Computed values

GeHfO7Sc2 [Cm]
functional: HSEsol
computed smallest direct gap: 6.259 eV

BiSbTe2 [P3m1], neutral Te-site vacancy (site 1 of 6), 36-atom cell
functional: PBE+D3(BJ)
mean outward shift of the defect site's first shell of neighbours: -0.129 Å
largest shift of a host atom: 0.131 Å

Na3AuS2 [R-3c], Mn substituting for Au, 1 in 4
functional: PET-OMat-S (machine-learned potential)
substitution energy: 1.32 eV

(11-20) ordered AlP0.5As0.5 surface [R3m], 7.9 Å film
functional: HSEsol
ionization energy: 6.04 eV

S2Ti [P-3m1], 2D sheet, 2 layers
functional: LDA
work function: 5.94 eV

(010) ordered Ge0.5Si0.5O2 surface [P2_12_12], 4.7 Å film
functional: MS2
ionization energy: 7.98 eV

Cu2MoTi [Pmn2_1]
functional: PBE
formation energy: 0.15 eV per atom

BN [P-6m2], 2D sheet, 3 layers
functional: HSE06
computed band gap: 5.73 eV
measured: BN (P-6m2): optical gap = 5.83 eV (film, 1 layer, UV-vis absorption)

SSe2TeTi2, 2D sheet
functional: PBEsol
remark: doubtful: it includes the strain energy of another functional's geometry
energy of mixing from Ti2SSe3 and Ti2STe3 as such sheets: 3.736 meV/atom

ZnO [P42/mnm], (110) surface, 13.7 Å film
functional: MACE-MPA-0 (machine-learned potential)
surface energy: 0.88 J/m²

(100) Fe2GaPrSb surface [I4mm], 4.1 Å film
functional: LDA
remark: doubtful
density of states within about 0.2 eV of the Fermi level: 1.325 states/eV per atom

Sc3InN4 [R-3m]
functional: RPBE
computed widest gap near the Fermi level: 0.694 eV
computed gap between filled and empty levels: 0.694 eV

sinoite (N2OSi2), neutral Si-site vacancy, 30-atom cell, from the pure elements
functional: PBE+D3
remark: doubtful: it includes the strain energy of another functional's geometry
formation energy: 12.72 eV

(001) NbO8Sc2Ta surface [Immm], 6.8 Å film
functional: PBE
computed band gap: 3.13 eV

GeS2-II
functional: PBE0
computed band gap: 4.29 eV
measured: GeS2 (phase not stated): band gap = 3.4 eV

Ge2Pt3Zn3 [Pm], Mg incorporated on the Zn sublattice (next to 5 Pt and 1 Zn), 1 in 12
functional: PBEsol
lattice constant a: 5.434 Å
lattice constant b: 4.023 Å
lattice constant c: 5.718 Å
mean distance from the doped site to its 6 nearest neighbours: 2.693 Å
change in volume per atom: 0.000 %

ZrTe [P-6m2], neutral Te interstitial, 36-atom cell
functional: PBEsol
largest shift of a host atom: 0.445 Å

(110) SeZn surface, 8.1 Å film
functional: PBE
mean distance to the nearest neighbour: 2.430 Å
distance between the film's outermost nuclei: 6.455 Å
shortest distance between two atoms: 2.420 Å

(10-10) GaN surface, 5.6 Å film
functional: PBE
electron affinity: 3.90 eV
measured: electron affinity = 4.06 eV ((10-10) face, scanning tunnelling spectroscopy in vacuum)

Ni2B [I4/mcm], (101) surface, 4.8 Å film
functional: PBE
remark: doubtful: it includes the strain energy of another functional's geometry
surface energy: 2.16 J/m²

stishovite (SiO2) [P42/mnm], N substituting for O, under +1% of biaxial strain in the (001) plane, 1 in 16
functional: PBE
lattice constant a: 4.276 Å
lattice constant c: 2.692 Å
mean distance from the doped site to its 3 nearest neighbours: 1.823 Å
change in volume per atom: 0.535 %

LiPSe3TeZn [P1]
functional: rev-vdW-DF2
volume: 26.4 Å³ per atom

Al2AsGaInP3 [Cm]
functional: PBE
density: 3.703 g/cm³
mean distance to the nearest neighbour: 2.424 Å
lattice constant a: 13.30 Å
lattice constant b: 3.998 Å
lattice constant c: 6.960 Å
β of the conventional cell: 100.0 °

smithsonite (CO3Zn)
functional: r2SCAN
highest zone-centre vibration of the computed cell: 1417 cm⁻¹